DFT results

[HSE06] Zr-Ir-Co compound ZrIrCo4 in F-43m: total magnetic moment per atom = 1.37 μB/atom
[PET-OMat-S (machine-learned potential)] C2Hf5P2Zr in Amm2, (100) in-plane biaxial strain of +1.5%: total energy per atom referenced to zero strain = 6.637 meV per atom, average in-plane stress (σxx + σyy)/2 (tensile > 0) = 4.330 GPa
[PBEsol] Ca2MgTe3 in Immm: formation energy from the elements = -1.36 eV/atom
[Stillinger-Weber (force field)] cadmium mercury zinc sulfide (Cd2Hg3ZnS6) in Cm: frequency of the lowest Γ-point optical mode (negative values denote imaginary frequencies) = 57.69 cm-1
[r²SCAN] strontium nickel zinc germanide (Sr2Ni3ZnGe4) in P-4m2: formation energy from the elements = -0.46 eV/atom
[PET-OMAD-S+D3(BJ) (machine-learned potential)] C7H13Cl2N in P212121, external pressure of 2 GPa: volume per atom = 7.9 Å3/atom; vs measured: C7H13Cl2N (P212121) at ambient pressure: volume 9.96 Å³/atom (293 K, diffraction)
[BEEF-vdW] HKNaP in P3m1, uniaxially strained by -1.5% along [11-20]: electron band mass = 0.27 m_0
[rVV10] Cr-Fe compound Cr5Fe3 in Cmmm (remark: doubtful: it includes the strain energy of another functional's geometry): formation energy from the elements = 0.10 eV/atom
[PET-OMat-S (machine-learned potential)] AlMo2Mn in F-43m (remark: not the ground state): GH = 69.75 GPa, Young's modulus E in the Hill approximation = 182.2 GPa, C11 = 217.3 GPa, C12 = 126.1 GPa, C44 = 92.72 GPa, Hill-averaged Poisson ratio = 0.306
[r²SCAN+rVV10] Cu3GeO4 in I-42m: volume per atom = 11.5 Å3/atom
[r²SCAN] AgBC4N4 in P-43m, uniaxially strained by +1.6% along [001]: total energy per atom referenced to zero strain = -0.120 meV per atom, σ_uniaxial (tensile > 0) = 0.088 GPa
[r²SCAN] potassium thorium oxide (K4ThO4) in C2/m: volume per atom = 20.9 Å3/atom
[r²SCAN+D3(BJ)] hafnium zirconium niobium nitride (HfZrNb2N4) in P3m1: mean density of states in a window of roughly ±0.2 eV centred on EF = 0.294 states/eV per atom
[MACE-MPA-0 (machine-learned potential)] strontium nickel antimonide (Sr4Ni3Sb) in Pmm2: GH = 17.42 GPa, Young's modulus E in the Hill approximation = 43.92 GPa, Hill-averaged Poisson ratio = 0.260, polycrystalline longitudinal sound velocity = 3.371 km/s, polycrystalline transverse sound velocity = 1.919 km/s, Debye characteristic temperature from elastic data = 208.1 K
[LDA] Ge3Ni2Si in Aem2 (remark: doubtful: it includes the strain energy of another functional's geometry): formation energy from the elements = -0.27 eV/atom
[r²SCAN+rVV10] AuSnBi in I4mm (remark: doubtful: the k-mesh, or the interpolation on it, may be too coarse): lattice constant a = 3.423 Å, c-axis length = 12.69 Å, average Au-site bond length (12 nearest neighbors) = 3.163 Å
[PET-OMat-S (machine-learned potential)] GeHf3Si2Zr3 in P-62m, using the Hf3Ti3GeSi2 cell parameters: GH = 69.21 GPa, Young's modulus E in the Hill approximation = 186.0 GPa, C11 = 290.2 GPa, C12 = 157.3 GPa, C13 = 166.7 GPa, C33 = 233.6 GPa
[PBEsol] ISbSr2 in R-3m: incompressibility = 24 GPa
[MACE-MPA-0 (machine-learned potential)] scandium cadmium aluminum oxide (ScCd3AlO6) in R3m: C44 = 17.35 GPa, Hill-averaged Poisson ratio = 0.389, polycrystalline longitudinal sound velocity = 5.457 km/s, polycrystalline transverse sound velocity = 2.324 km/s, Debye characteristic temperature from elastic data = 326.3 K
[r²SCAN+rVV10] HfSTe in R-3m: formation energy from the elements = -1.41 eV/atom
[PET-MAD-S 1.6 (machine-learned potential)] indium gallium telluride (In5GaTe8) in I-4, uniaxially strained by -3% along [001]: volume per atom = 32.7 Å3/atom
[r²SCAN] tantalum niobium tungsten carbide (TaNb2WC4) in R3m, ordered R3m structure with 10% unlike-atom pairs: formation energy from the elements = -0.47 eV/atom
[optB86b-vdW] Mg-Zr-Rh-In compound MgZrRhIn in F-43m: volume per atom = 17.9 Å3/atom
[PBEsol] Mo-Pt-Ti compound MoPtTi in Cmmm: mean density of states in a window of roughly ±0.2 eV centred on EF = 0.892 states/eV per atom, GH = 67.37 GPa, Young's modulus E in the Hill approximation = 184.2 GPa, Hill-averaged Poisson ratio = 0.367, polycrystalline longitudinal sound velocity = 5.093 km/s, polycrystalline transverse sound velocity = 2.337 km/s
[LDA] C2GaNb4P in P-6m2, external pressure of 4.5 GPa: reflectivity at 589 nm = 51.12 %, n at 589 nm = 3.841, extinction coefficient k at 589 nm = 2.828, n at 193 nm = 2.190, extinction coefficient k at 193 nm = 2.572
[LDA (VWN)] Pt-Ga compound Pt5Ga3 in Pbam: mean density of states in a window of roughly ±0.4 eV centred on EF = 0.303 states/eV per atom
[HSE06] HgS5SeZn5 in P3m1, [0001] axis strained by -2.4%, remaining dimensions unchanged: calculated minimum direct band gap = 2.210 eV, median energy of optical transitions = 7.348 eV, total energy per atom referenced to zero strain = 5.530 meV per atom, σ_uniaxial (tensile > 0) = -3.348 GPa
[vdW-DF3-opt1] Hf3O18Si3Y4 in Cm, using the Y4Hf3Ti3O18 cell parameters: electron band mass = 1.08 m_0
[r²SCAN+D3(BJ)] AsFO in Cc, external pressure of 8 GPa: direction-averaged hole mass mh (harmonic mean) = 1.475 m_0
[r²SCAN] yttrium scandium bismuth arsenide (Y5Sc3Bi6As2) in R-3m: volume per atom = 28.4 Å3/atom
[LC-ωPBE] As2TeZn in R3m, (0001) in-plane biaxial strain of +0.5%: calculated minimum direct band gap = 4.756 eV
[LDA] lanthanum aluminum silicide (LaAl2Si2) in P-3m1: mean density of states in a window of roughly ±0.2 eV centred on EF = 0.405 states/eV per atom